DFT results

compound, space group, experiment, method, volume per atom [Å^3/atom]
H3Mo2, P-3m1, -, r²SCAN, 8
Ga2GeO5, C2/c, -, r²SCAN, 9
BaIn2Mg2, I4/mmm, -, GGA-PBEsol, 29
β-MnSe, -, volume 24.64 Å³/atom (diffraction), r²SCAN, 25
Al2Pt3Sr, P6/mmm, "volume 18.02 Å³/atom (293 K, diffraction)", r²SCAN, 18
α-F4PbSn, -, -, r²SCAN+rVV10, 16
monoclinic MoO2, P21/c, volume 10.96 Å³/atom (diffraction), r²SCAN, 11
MgFe2P2, I4/mmm, -, r²SCAN, 13